Computed values

orthorhombic RbBe3ZnPAs2 (space group Pmm2, no. 25) / r²SCANh / volume 18.5 Å³ per atom
Nb3W2Mo2 (space group R-3m) / PBEsol / volume 16.2 Å³ per atom
gray tin (Sn), ε_biax = +1% in the (110) plane / LAK / volume 38.6 Å³ per atom [observed: unstrained Sn (Fd-3m): volume 34.19 Å³/atom (diffraction)]
monoclinic ZrS3 (space group P2_1/m, no. 11) / vdW-DF3-opt1 / volume 20.4 Å³ per atom
AgAuSn2 (space group P4/mmm) / r2SCAN / volume 21.7 Å³ per atom
orthorhombic GaCl (space group Cmcm, no. 63) / r²SCAN+D3(BJ) (remark: doubtful: it relaxed to a cell whose proportions differ from the given one's by over 8%) / volume 25.3 Å³ per atom
NaCaTeI (space group R3m) / PBEsol / volume 32.9 Å³ per atom
orthorhombic Sr4Ir2Pt2C3N (space group Fmmm, no. 69) / SG4 / volume 19.1 Å³ per atom
tetragonal AgYSn2 (space group P4/mmm, no. 123) / HSE06 / volume 23.5 Å³ per atom
cubic Ti3Ge (space group Pm-3m, no. 221) / r²SCAN+SOC / volume 16.0 Å³ per atom
tetragonal Sr2Ir2InSi (space group P4mm, no. 99) / rev-vdW-DF2 / volume 24.1 Å³ per atom
orthorhombic Hf2Mo2CN2 (space group Imm2, no. 44) / r²SCAN+SOC / volume 12.2 Å³ per atom
rhombohedral RhCuAl4 (space group R-3m, no. 166) / PET-MAD-S 1.6 (machine-learned potential) / volume 16.3 Å³ per atom
Ga2TeSSe (space group Cc) / PET-OMat-S (machine-learned potential) / volume 30.2 Å³ per atom
tetragonal MgPd2Zn (space group P4/mmm, no. 123) / PBEsol / volume 14.6 Å³ per atom
cubic Ni3Ag (space group Pm-3m, no. 221) / PBEsol / volume 11.9 Å³ per atom
monoclinic AuBiO2 (space group P2_1/m, no. 11) / PBEsol / volume 17.1 Å³ per atom
Na2TlPSe4 (space group I-42m), at 6 GPa / r2SCAN / volume 23.6 Å³ per atom
tetragonal CaZrIr2 (space group P4/mmm, no. 123), ε_biax = -3% in the (001) plane / MACE-MPA-0 (machine-learned potential) / volume 18.8 Å³ per atom
triclinic Ta2AgF12 (space group P-1, no. 2) / HSE06+D3(BJ) / volume 15.0 Å³ per atom [observed: volume 14.84 Å³/atom (diffraction)]
MgCdTe2 (space group R3m) / PET-OMat-S (machine-learned potential) / volume 35.4 Å³ per atom
tetragonal CuGa3As2Se2 (space group P-4m2, no. 115) / PET-OMAD-S (machine-learned potential) / volume 22.1 Å³ per atom
tetragonal ScNi2Si2 (space group I4/mmm, no. 139) / SevenNet-0 (machine-learned potential) / volume 13.9 Å³ per atom
monoclinic BiSbSTe2 (space group P2/m, no. 10) / SCAN+rVV10 / volume 30.7 Å³ per atom